First-principles data

According to HSE, RhMgCa2O6 [R-3] (under biaxial strain of -1.2% in the (0001) plane) (remark: not the ground state) has a magnetic moment of 0.30 Bohr magnetons per atom.
According to SCAN, Heusler Co2MnSi [Fm-3m] (under biaxial strain of +1.6% in the (001) plane) has a magnetic moment of 1.25 Bohr magnetons per atom. In the lab, unstrained Co2MnSi (L2_1 Heusler, Fm-3m) shows a saturation moment per atom of 1.242 μB (5 K, SQUID magnetometry).
At the OFR2 level, nickel (under biaxial strain of +1.5% in the (110) plane) shows a magnetic moment of 0.68 Bohr magnetons per atom. In experiments on unstrained Ni (fcc, Fm-3m), the saturation moment per atom is 0.6 μB.
According to SOGGA, YMnFeSi2 [F222] (at 6 GPa) has a magnetic moment of 0.50 Bohr magnetons per atom.